{"compound": "Mg2FeO4", "space_group": "#141", "system": "neutral Fe-site vacancy (V_{Fe}), 28 atoms per supercell", "method": "r²SCAN", "density of states within about 0.4 eV of the Fermi level [states/eV per atom]": 0.265, "spin polarisation near the Fermi level [%]": 94.84, "net spin moment of the cell [μB]": 8, "largest spin moment on one atom [μB]": 3.342}
{"compound": "YSc2N3", "space_group": "#59", "system": "Hf substitutional on Sc (Hf_{Sc}) (site 1 of 2), 1 out of 8", "method": "HSE06", "computed widest gap near the Fermi level [eV]": 0.810, "computed gap between filled and empty levels [eV]": 0.000}
{"compound": "ZrSn2S2Se4", "space_group": "#12", "system": "atomically thin sheet, number of layers: 2", "method": "r2SCAN+rVV10", "ionization energy [eV]": 6.22}
{"compound": "(100)-oriented Nb2W8Mo surface", "space_group": "#12", "system": "15.6 Å thick layer", "method": "HSE12", "density of states within about 0.2 eV of the Fermi level [states/eV per atom]": 0.404}
{"compound": "Ca2BiTaO6", "space_group": "#148", "method": "HSE06", "computed widest gap near the Fermi level [eV]": 3.454, "computed gap between filled and empty levels [eV]": 3.454}
{"compound": "Ag2Au3Sn", "space_group": "#5", "method": "PET-OMat-S (machine-learned potential)", "transverse speed of sound in a polycrystal [km/s]": 0.996, "elastic Debye temperature [K]": 126.7}
{"compound": "ilmenite-type ZnGeO3", "space_group": "R-3", "method": "GW (G0W0 from r2SCAN)", "computed band gap [eV]": 4.75}
{"compound": "Sr2Cu2Zn", "space_group": "#12", "method": "PBEsol", "density of states within about 0.4 eV of the Fermi level [states/eV per atom]": 0.529, "shear modulus (Hill average) [GPa]": 17.76, "Young's modulus (Hill average) [GPa]": 45.29, "Poisson's ratio (Hill average)": 0.275, "longitudinal speed of sound in a polycrystal [km/s]": 3.318, "transverse speed of sound in a polycrystal [km/s]": 1.849}
{"compound": "(100)-oriented MoNiSi surface", "space_group": "#62", "system": "11.9 Å thick layer", "method": "r2SCAN+rVV10", "work function [eV]": 4.91}
{"compound": "GeSiCSn", "space_group": "I212121", "system": "B substituting for C, 1 in 8", "method": "r²SCAN", "remark": "doubtful", "substitution energy [eV]": -0.23}
{"compound": "(100)-oriented MgHgZnS3 surface", "space_group": "#44", "system": "7.9 Å thick layer", "method": "HSE06", "ionization energy [eV]": 6.40}
{"compound": "ZnPS3", "space_group": "#148", "system": "atomically thin sheet, number of layers: 4", "method": "rVV10", "cleavage energy [J/m2]": 0.36}
{"compound": "Pd2Rh2Ni", "space_group": "Cm", "method": "PBEsol", "volume [Å³/atom]": 13.4}
{"compound": "(11-20)-oriented In3Ga2As2Sb3 surface", "space_group": "#160", "system": "8.8 Å thick layer", "method": "r²SCAN", "electron affinity [eV]": 3.88}
{"compound": "cadmoselite (cadmium selenide)", "system": "Cu substitutional on Cd (Cu_{Cd}), 1 out of 18", "expt.": "undoped CdSe (α, P63mc): band gap = 1.74 eV (298 K)", "method": "r²SCAN", "computed widest gap near the Fermi level [eV]": 0.869, "computed gap between filled and empty levels [eV]": 0.000}
{"compound": "(110)-oriented LaYGa2 surface", "space_group": "#123", "system": "15.3 Å thick layer", "method": "r2SCAN+SOC", "remark": "doubtful: it includes the strain energy of another functional's geometry", "surface energy [J/m2]": 1.00}
{"compound": "SnGe4Si", "space_group": "Cm", "method": "SevenNet-l3i5 (machine-learned potential)", "volume [Å³/atom]": 24.8}
{"compound": "(010)-oriented Cu2GeSe2Te surface", "space_group": "#44", "system": "11.9 Å thick layer", "method": "HSE06", "computed band gap [eV]": 0.64}
{"compound": "(11-20)-oriented Pd2AuSi4 surface", "space_group": "#166", "system": "9.7 Å thick layer", "method": "HSE06", "work function [eV]": 4.56}
{"compound": "hafnium triselenide", "system": "I substitutional on Se (I_{Se}) (3-fold site) in a sheet, 1 out of 48", "method": "r²SCAN", "computed widest gap near the Fermi level [eV]": 0.425, "computed gap between filled and empty levels [eV]": 0.000}
{"compound": "MgNiP", "space_group": "#194", "system": "As substitutional on P (As_{P}), 1 out of 8", "method": "rVV10", "remark": "doubtful: it includes the strain energy of another functional's geometry", "substitution energy [eV]": 0.64}
{"compound": "SrZnGa2Sn", "space_group": "Imm2", "system": "(100) surface, 6.7 Å film", "method": "rMS-RPBEl", "remark": "doubtful", "density of states within about 0.2 eV of the Fermi level [states/eV per atom]": 0.489}
{"compound": "wurtzite InP", "space_group": "P63mc", "expt.": "InP (F-43m): volume = 25.41 Å³/atom (diffraction)", "method": "SOGGA", "volume [Å³/atom]": 25.1}
{"compound": "TlSe-type In0.5Ga0.5Te", "method": "r2SCAN+rVV10", "computed gap between filled and empty levels [eV]": 0.000}
{"compound": "alpha-PbO2-type germania", "system": "Bi substitutional on Ge (Bi_{Ge}), 1 out of 8", "method": "r²SCAN", "substitution energy [eV]": 4.31}
{"compound": "Sc4Hf3ZrN8", "space_group": "#166", "system": "C substitutional on N (C_{N}) (next to 2 Hf, 3 Sc and 1 Zr), 1 out of 16", "method": "PBEsol", "substitution energy [eV]": 2.16}
{"compound": "Hf2TaAu", "space_group": "P4/mmm", "method": "r²SCAN", "formation energy [eV/atom]": -0.25}
{"compound": "(111)-oriented Mn3Ir surface", "space_group": "#221", "system": "4.1 Å thick layer", "method": "PBEsol+SOC", "density of states within about 0.2 eV of the Fermi level [states/eV per atom]": 1.081}
{"compound": "SnAu", "system": "(110)-oriented slab, ~15 Å thick, outermost Sn replaced by In", "method": "HLE17", "density of states within about 0.2 eV of the Fermi level [states/eV per atom]": 0.373}
{"compound": "Ir2PtNiAl4", "space_group": "#99", "system": "Zn substitutional on Ir (Zn_{Ir}) (8-fold site), 1 out of 8", "method": "r²SCAN", "substitution energy [eV]": 2.26}
{"compound": "Sc4PSe2S", "space_group": "#10", "system": "Te substitutional on S (Te_{S}), 1 out of 4", "method": "r²SCAN", "lattice constant a [Å]": 6.616, "lattice constant b [Å]": 3.805, "lattice constant c [Å]": 6.673, "mean distance from the doped site to its 6 nearest neighbours [Å]": 2.839, "change in volume per atom [%]": 2.598}
{"compound": "SrS6", "space_group": "#15", "method": "PBEsol", "transverse speed of sound in a polycrystal [km/s]": 1.881, "elastic Debye temperature [K]": 213.1}